DFT results

With LDA, we obtain for CoNi₃ in P6₃/mmc, hexagonal a density of states within about 0.2 eV of the Fermi level of 1.553 states/eV per atom, a spin polarisation near the Fermi level of -77.78 % and a largest spin moment on one atom of 1.626 μB. When CoNi3 (alloy, Fm-3m) is measured, the ordered moment is 1.9 μB (for Co, neutron diffuse scattering).
Calculations on a neutral Pd vacancy in potassium tetrachloropalladate in P4/mmm, tetragonal (28-atom host supercell) with r2SCAN yield a mean outward shift of the defect site's first shell of neighbours of 0.145 Å and a largest shift of a host atom of 0.170 Å.
Calculations on the (110) surface of Fe3Si in Fm-3m (5.9 Å film) with PBEsol yield a work function of 4.90 eV.
With PBEsol, we obtain for the (100) surface of TaNb3V2C6 in C2/m (4.6 Å film) a work function of 4.27 eV.